a test of r²SCAN+U's magnetic order (no splitting calculated) gives Gd2MgMnO6 (No. 148) a mean AM spin splitting at the HSE06 level of 0.000 eV.
r²SCAN+U predicts that CrVO3 (No. 62) has a largest atomic magnetic moment of 2.45 Bohr magnetons, a volume magnetization μ0M of 1.21 T and an energy gain of the FM state over the most stable alternative spin configuration of 3.2 meV per magnetic atom.
DFT (PBE) predicts that KWO3 (No. 221) has a net magnetic moment μ of 0.00 μB/atom.
DFT (r2SCAN) predicts that Li3Mg2IrO6 (No. 12) has an E_form of -2.08 eV atom⁻¹.
HSEsol gives BaTeO3 (No. 11) a calculated Eg of 3.74 eV. Experiment gives it a band gap of 3.7 eV (powder, diffuse reflectance).
DFT (r2SCAN) gives FeSeS (No. 14) a shear modulus of 116.1 GPa and a tensile modulus of 272 GPa.
DFT (r2SCAN) predicts that UAuSi (No. 187) has an E_form of -0.49 eV atom⁻¹.
derived from diffusion Monte Carlo on cohesion (with LDA's fixed nodes, against r²SCAN+rVV10) predicts that HF (No. 63) has a reduction in cohesive energy by diffusion Monte Carlo of -0.01 eV atom⁻¹.
DFT (r2SCAN) predicts that Li5TlSn (No. 160) has an average volume per atom of 18.3 A^3/atom.
DFT (r2SCAN) predicts that La2Ni11Sn6 (No. 166) has a net magnetic moment μ of 0.00 μB/atom.
DFT (r2SCAN) predicts that TaRhGe (No. 216) has an E_form of -0.62 eV atom⁻¹.
r²SCAN+rVV10 gives SrBe2P2 (No. 139) a theoretical density of 3.34 g/cc and an E_coh per atom of 4.21 eV atom⁻¹.
DFT (r2SCAN) gives Cu2AsP3 (No. 2) a first-step gravimetric O2 capacity of 27.1 %.
DFT (r2SCAN) predicts that RbMn2I5 (C2) has an average volume per atom of 43.4 A^3/atom.
G0W0 with spin-orbit coupling gives NaLaOsH6 (No. 216) a calculated Eg of 3.86 eV.
DFT (r2SCAN) gives CsZn4SbP2 (P4/mmm) a net magnetic moment μ of 0.00 μB/atom.
DFT (PBE) predicts that LuSF (No. 194) has a calculated minimum direct band gap of 3.44 eV.
vdW-DF-cx predicts that Ca3S2Br2 (No. 139) has an average volume per atom of 27.1 A^3/atom.
hybrid DFT (HSE06) predicts that NaTaCl6 (P42/m) has a calculated Eg of 3.95 eV.
DFT (r2SCAN) predicts that CrVF4 (C2/m) has a calculated Eg of 1.44 eV.
DFT (r2SCAN) predicts that HfVAs (Pnma) has an E_form of -0.88 eV atom⁻¹.
a learned potential, on a structure that the potential relaxed and DFT didn't gives BeBH5 (Cmc21) a MLIP-relaxed volume (no DFT relaxation) of 9.18 A^3/atom, a ΔEf with both energy and relaxation from an ML potential instead of DFT of -0.082 eV atom⁻¹ and an energy relative to competing phases from a machine-learning potential, on a geometry optimized with the potential but not with DFT of 37 meV atom⁻¹.
r²SCAN+U predicts that Na2Mn2O5 (No. 2) has a calculated minimum direct band gap of 1.74 eV.
DFT (PBE) gives Ti6BiSb (Pm-3) an E_form of -0.25 eV atom⁻¹.